Calculated properties

## Co<sub>4</sub>P<sub>6</sub>N<sub>12</sub>S (I-43m, #217)
PET-OMat-S (machine-learned potential) results
remark: not the ground state
atomic volume: 12.0 A^3/atom

## BaLaP<sub>2</sub>O<sub>8</sub> (P-3m1, #164)
GGA-PBEsol results
atomic volume: 16.9 A^3/atom

## Ga<sub>3</sub>Al<sub>2</sub>P<sub>3</sub>As<sub>2</sub> (R3m, #160)
GFN1-xTB (tight binding) results
atomic volume: 22.3 A^3/atom

## 2H-NbSe<sub>2</sub>
rev-vdW-DF2 results
remark: doubtful: a label or description may not fit the structure that was computed
atomic volume: 22.1 A^3/atom
experimental value: volume 21.44 Å³/atom (diffraction)

## CSi7 (P-4m2)
GFN1-xTB (tight binding) results
atomic volume: 18.8 A^3/atom

## C<sub>7</sub>H<sub>10</sub>N<sub>2</sub>O<sub>2</sub> (P-1, #2), P = 6 GPa
PET-MAD-S 1.6+D3(BJ) (machine-learned potential) results
atomic volume: 6.7 A^3/atom
experimental value: C7H10N2O2 (P-1) at ambient pressure: volume 8.66 Å³/atom (150 K, diffraction)

## SnS (Pmn2<sub>1</sub>, #31)
rev-vdW-DF2 results
atomic volume: 24.9 A^3/atom
experimental value: SnS (Pnma): volume 24.31 Å³/atom (diffraction)

## Nb<sub>2</sub>MoCu (P4/mmm, #123)
OFR2 results
atomic volume: 15.6 A^3/atom